DFT results

Q: What does LDA give for orthorhombic intermetallic CuCoPtNi (space group Pmmm)?
A: The net moment is 0.63 μB/atom.

Q: What does PBEsol give for orthorhombic InAlPAs (space group Pmm2) (shear strain of +1.5% between the [100] and [001] directions) (remark: without LO-TO splitting)?
A: The top optical phonon is 399 cm-1.

Q: What does PBE give for cubic zirconium monocarbide?
A: The density of states within about 0.2 eV of the Fermi level is 0.153 states/eV per atom, the mean Fermi velocity is 5.596 10⁵ m/s, the Drude plasma energy (mean over directions) is 3.162 eV and the resistivity times mean free path, ρλ (mean over directions) is 31.73 10⁻¹⁶ Ω m².

Q: What does PBEsol give for NbMnC (space group I-4m2)?
A: The lattice constant a is 4.229 Å, the lattice constant c is 8.067 Å, the density is 7.358 g/cm³ and the mean distance to the nearest neighbour is 1.995 Å.

Q: What does r2SCAN give for tetragonal tin zirconium selenide (SnZrSe₄) (space group I4̄) (+3% biaxial strain parallel to (001), zero out-of-plane strain)?
A: The calculated band gap is 1.25 eV.

Q: What does PBEsol give for cubic K3Sb (space group Fm-3m)?
A: The volume is 37.0 Å³/atom.
Measurements on K3Sb (Fm-3m) find a volume of 38.29 Å³/atom (diffraction).

Q: What does r2SCAN give for Pd3Cu3Sn2 (space group R-3m) (at 8 GPa)?
A: The change in volume is -4.657 %.

Q: What does PBEsol give for TaZr2N3 (space group I4/mmm) (+1.5% uniaxial strain along [100])?
A: The volume is 11.4 Å³/atom.

Q: What does MACE-MPA-0 (machine-learned potential) give for tetragonal hafnium niobium carbide (Hf₄NbC₅) (space group I4/mmm)?
A: The energy of formation is -0.94 eV/atom.

Task: estimate the PBE+D3(BJ) result for trigonal hafnium tin sulfide (HfSnS₄) (space group P3̄m1) (constrained to the HfSnSe₄ lattice).
Answer: elastic constant C33 7.73 GPa, elastic constant C44 5.39 GPa and Poisson's ratio (Hill average) 0.128

Task: estimate the PET-OMat-S (machine-learned potential) result for benitoite-type BaTiSi₃O₉ (+0.5% (101̄0) biaxial strain).
Answer: volume 13.9 Å³/atom
Measurements on unstrained BaTiSi3O9 (P-6c2) find a volume of 13.31 Å³/atom (diffraction).

Task: estimate the SevenNet-l3i5 (machine-learned potential) result for orthorhombic calcium indium germanide (Ca₂InGe) (space group Fmmm).
Answer: highest zone-centre vibration of the computed cell 187.8 cm⁻¹

Task: estimate the PBE+U result for orthorhombic lutetium manganese gallium oxide (Lu₂Mn₂Ga₂O₉) (space group Pbam).
Answer: net moment 0.00 μB/atom

Task: estimate the PET-OMAD-S (machine-learned potential) result for orthorhombic tantalum niobium nitride (TaNb₂N₃) (space group Pmn2₁) (+0.8% (001) biaxial strain).
Answer: volume 10.8 Å³/atom

Q: What does PET-MAD-S 1.6 (machine-learned potential) give for trigonal GeSi₅ (space group P3m1)?
A: The volume is 20.6 Å³/atom.

Task: estimate the PBEsol result for monoclinic TiPt₃Si₃Ge (space group Pm) (uniaxially strained by -2% along [010]).
Answer: volume 15.3 Å³/atom

Q: What does PBE give for BaZrO2 (space group R3m)?
A: The volume is 21.0 Å³/atom.

Task: estimate the HSE06 result for trigonal Sn₂SSe₃ (space group P3m1) (at a pressure of 6 GPa).
Answer: calculated smallest direct gap 1.145 eV

Q: What does r2SCAN give for hexagonal intermetallic InSn (space group P6₃/mmc) (+1% (112̄0) biaxial strain) (remark: without LO-TO splitting)?
A: The top optical phonon is 123 cm-1.

Task: estimate the PBEsol result for trigonal SiGe (space group P3m1) (uniaxial ε_[0001] = +2%, ε_⊥ = 0).
Answer: calculated smallest direct gap 0.709 eV

Task: estimate the PBEsol result for rhombohedral CdSiN₂ (space group R3m).
Answer: volume 12.1 Å³/atom

Task: estimate the PBEsol result for M'-type yttrium orthotantalate (-2.4% (001) biaxial strain).
Answer: longest distance from Y to its first shell of neighbours 2.398 Å and strain normal to the (001) plane 1.695 %

Q: What does GW (G0W0 from PBE) give for hexagonal In₂SeS (space group P6̄m2) (+1.5% (0001) biaxial strain)?
A: The calculated smallest direct gap is 0.760 eV.

Q: What does r2SCAN give for monoclinic PbGeSiO₆ (space group P2)?
A: The hole mass (harmonic mean over directions) is 2.910 m_e.

Q: What does LDA (VWN) give for tetragonal tungsten silicide (uniaxially strained by +1% along [001])?
A: The calculated band gap is 0.00 eV.
In the lab, WSi2 (hexagonal, P6222) shows a band gap of 0.4 eV (film, thermal gap from intrinsic region above 800 K, metastable phase, sheet resistivity vs temperature).

Q: What does PBEsol give for rhombohedral lithium nitrate (space group R3̄c) (uniaxial ε_[112̄0] = +2.25%, ε_⊥ = 0)?
A: The static permittivity is 7.6.

Task: estimate the SevenNet-0 (machine-learned potential) result for monoclinic lanthanum copper sulfide (LaCuS₂) (space group P2₁/c) (uniaxially strained by -1% along [010]).
Answer: energy relative to the unstrained cell 0.513 meV/atom and uniaxial stress, positive in tension -0.793 GPa

Task: estimate the PET-OMat-S (machine-learned potential) result for tetragonal strontium molybdenum manganese oxide (Sr₂MoMnO₆) (space group P4/mmm).
Answer: bulk modulus 127 GPa

Task: estimate the HSE03 result for monoclinic chromium molybdenum nitride (CrMoN₂) (space group Cm).
Answer: calculated band gap 0.00 eV

Q: What does r2SCAN give for monoclinic Cs₄As₃Cl₃ (space group Cm) (+2% biaxial strain parallel to (001), zero out-of-plane strain)?
A: The mean distance to the nearest neighbour is 3.071 Å, the shortest distance from Cl to its first shell of neighbours is 3.297 Å and the longest distance from Cl to its first shell of neighbours is 3.707 Å.

Q: What does rev-vdW-DF2 give for hexagonal molybdenum tungsten selenide (MoWSe₄) (space group P6̄m2)?
A: The density is 8.021 g/cm³, the mean distance to the nearest neighbour is 2.543 Å, the lattice constant a is 3.302 Å, the lattice constant c is 13.06 Å and the mean distance from the W site to its 6 nearest neighbours is 2.546 Å.

Task: estimate the GW (G0W0 from PBE) result for cubic HfO2 (space group Fm-3m).
Answer: calculated band gap 5.08 eV
Measurements on HfO2 (phase not stated) find a band gap of 6.0 eV (gate dielectric).